Formula & Space group & System & observed & Method & Remark & Result \\
\hline
HfZr$_{2}$GeO$_{8}$ & P-4m2 & - & - & HSE06@PBE & - & theoretical energy band gap 2.27 eV \\
GeSi$_{5}$C$_{5}$Sn & R3 & - & - & MS2 & - & heat of formation 0.09 eV atom⁻¹ \\
FeCoPtNi & Pmmm & - & - & DFT (PBE) & - & N(E) within ~0.2 eV of E$_{F}$ 0.679 states/eV per atom; spin polarization ratio near the Fermi energy -41.12 %; largest atomic spin magnetic moment 2.837 Bohr magnetons \\
Sn2SSe & P21/c & - & - & HSE06@PBE & doubtful & theoretical energy band gap 1.18 eV \\
ZnRh$_{2}$O$_{4}$ & Fd-3m & - & volume 11.12 Å³/atom (diffraction) & SevenNet-l3i5 (machine-learned potential) & - & cell volume per atom 11.6 Å^3/atom \\
Ca$_{2}$ZrRuO$_{6}$ & P4/mmm & - & - & DFT (PBEsol) & not the ground state & N(E) within ~0.2 eV of E$_{F}$ 0.427 states/eV per atom; spin polarization ratio near the Fermi energy 5.71 % \\
Pt$_{2}$Ge$_{3}$ & Pnma & - & - & DFT (PBEsol) & - & theoretical energy band gap 0.00 eV \\
ordered InSb$_{0.25}$P$_{0.75}$ & P-43m & +2.4% biaxial strain parallel to (001) & - & GFN1-xTB (tight binding) & - & cell volume per atom 28.6 Å^3/atom \\
WCo$_{2}$Cu & P3m1 & - & - & EAM (force field) & - & lowest q = 0 optical phonon frequency ν$_{opt}$ (minus sign if imaginary) 56.46 cm-1 \\
W3MoS8 & Imm2 & +2.25% biaxial strain in the (010) plane & - & PBE+D3(BJ) & - & lattice constant a 3.224 Å; b-axis length 24.05 Å; c 5.584 Å; ρ$_{calc}$ 6.935 g/cm3; average nearest-neighbor distance 2.419 Å; minimum distance from S to its nearest neighbors 2.413 Å \\
ordered GaP$_{0.8}$As$_{0.2}$ & R3m & - & - & PET-OMat-S (machine-learned potential) & - & elastic stiffness constant C$_{44}$ 42.43 GPa; Poisson's ratio from the Hill-averaged bulk and shear moduli 0.231; Vickers hardness (empirical model) 7.149 GPa; v$_{L}$ (polycrystal) 5.647 km/s; transverse sound velocity v$_{t}$ of the polycrystalline aggregate 3.341 km/s; Debye temperature Θ$_{D}$ from the average sound velocity 396.7 K \\
4H-SiC & P63mc & - & formation enthalpy -66.6 kJ/mol (4H) & SevenNet-0 (machine-learned potential) & - & heat of formation -0.28 eV atom⁻¹ \\